- Sn4S6TeSe (No. 156): r²SCAN (remark: doubtful: it includes the strain energy of another functional's geometry) formation energy -0.43 eV/atom
- Ag2Sb2O7 (No. 12): r²SCAN calculated density 5.847 g/cm3, average nearest-neighbor distance 1.956 Å, cell parameter a 6.663 Å, unit-cell edge length c 5.574 Å, lattice angle β of the conventional cell 92.71 °, average distance from the Sb site to its 4 nearest neighbors 1.921 Å
- Lu2MgO4 (No. 227): DD-RSH-CAM calculated VBM–CBM gap 7.27 eV
- InSn2Au3 (No. 187): r²SCAN (remark: without LO-TO splitting) ω_max(Γ) 146 cm-1
- Ag2LiSbS4 (No. 82): LDA minimum optical phonon frequency ω_min at the Γ point (imaginary modes negative) 12.13 cm-1
- MoTa4 (No. 166), uniaxial strain ε = +2.25% along [11-20]: r²SCAN minimum optical phonon frequency ω_min at the Γ point (imaginary modes negative) 120.2 cm-1
- LaCa (No. 187): PET-OMat-S (machine-learned potential) formation energy 0.07 eV/atom
- AlCuCoW (No. 99): HSE12 calculated VBM–CBM gap 0.00 eV
- GaPt5P (No. 123), same cell size and shape as Pt5SnP: r²SCAN near-Fermi-level density of states (DOS, window half-width ≈ 0.2 eV) 0.179 states/eV per atom
- AuHf (No. 51): LDA near-Fermi-level density of states (DOS, window half-width ≈ 0.2 eV) 1.018 states/eV per atom, average electron speed at the Fermi level 3.469 10⁵ m/s
- PbNi2O4 (No. 227): SevenNet-l3i5 (machine-learned potential) bulk modulus K 142 GPa
- ordered Ga0.875Al0.125S (No. 156), ε = +1% along [11-20], all other strain components zero: rVV10 minimum optical phonon frequency ω_min at the Γ point (imaginary modes negative) 14.95 cm-1
- Ga4AgCuAs2Te4 (No. 21): HISS m_h* (harmonic average over directions) 0.202 m₀
- TiRhNi2 (P4/mmm): PBEsol+DMFT largest persistent d-electron local moment in the paramagnet 0.161 μ_B, maximum instantaneous local moment of a d shell 1.588 μ_B, mass enhancement m*/m 1.531
- AgCeGe (No. 186): r²SCAN V/N 23.2 Å^3/atom [observed: volume = 22.98 Å³/atom (diffraction)]
- AgZnSb (No. 129): r2SCAN-L near-Fermi-level density of states (DOS, window half-width ≈ 0.2 eV) 0.341 states/eV per atom